Computed values

| crystal | symmetry | system | experimental value | functional | remark | max. atomic spin moment ms [μ_B] |
|---|---|---|---|---|---|---|
| LaMoO4 | I41/amd | - | - | DFT-HSE06 | - | 0.525 |
| Sr3CuPtO6 | C2/c | - | - | DFT-r2SCAN | not the ground state | 0.633 |
| Ba2RuO2Se2 | C2/m | - | - | HSE12s | - | 1.398 |
| Al2V2O7 | C2/c | - | - | mTASK | - | 1.189 |
| Cs2UO4 | Cmmm | Vac_{U}^{×}, 28-site supercell | - | DFT-PBEsol | doubtful | 1.002 |
| MoBiO4 | Pnc2 | - | - | DFT-PBEsol | doubtful: differences from other cells or methods may come from unequal k-meshes, smearings or other settings | 0.503 |
| olivine-type CoPO4 | - | - | ordered moment 3.1 μB (for Co, neutron powder diffraction) | DFT-PBEsol | not the ground state; doubtful: the moment doesn't fit the electron count, so bands are partly filled on this k-mesh | 2.862 |
| RbK2Bi | Fm-3m | Sr_{Rb}, 1 out of 8 | - | TASK | - | 0.072 |
| HfTaV2S8 | P2/m | - | - | HSE06+D3(BJ) | - | 1.613 |
| MgMn2Cl6 | C2/m | - | - | HISS | not the ground state | 4.643 |
| ScInCrF6 | C2 | - | - | DFT-HSE06 | - | 3.341 |
| MgVO3 | Cmcm | (110) surface, 9.3 Å film | - | DFT-r2SCAN | - | 0.787 |
| Ba3UAgS6 | R-3c | - | - | DFT-r2SCAN | - | 1.163 |
| USbSe(100) | P4/nmm | d_slab = 10.2 Å | - | DFT (LDA) | doubtful: differences from other cells or methods may come from unequal k-meshes, smearings or other settings | 2.175 |
| CdCoC2O6 | R-3 | - | - | DFT-PBEsol | - | 2.557 |
| Bi2CuO4 | P4/ncc | - | ordered moment 0.93 μB (for Cu, 1.5 K, neutron powder diffraction) | r2SCAN+D4 | not the ground state | 0.632 |
| ordered BaW0.5Mo0.5O4 | I-4 | Cl_{O} (next to 1 W), 1 out of 16 | - | DFT-r2SCAN | doubtful: differences from other cells or methods may come from unequal k-meshes, smearings or other settings | 0.322 |
| NiTaO4 | I41md | - | - | DFT-PBEsol | - | 0.792 |
| CaCu3O4 | Cmmm | - | - | DFT-HSE06 | doubtful | 0.649 |
| RuTlF6(11-20) | R-3m | d_slab = 11.5 Å | - | DFT (LDA) | - | 1.924 |
| SrCrF6(11-20) | R-3m | d_slab = 7.1 Å | - | vdW-DF2 | - | 1.829 |
| BaCoSe2O8 | C2/m | - | - | WC | - | 2.528 |
| Y6CoI10 | P-1 | - | - | r2SCAN+rVV10 | - | 0.489 |
| MnPbTeO6 | P312 | (11-20) surface, 7.7 Å film | - | HLE16 | not the ground state | 3.394 |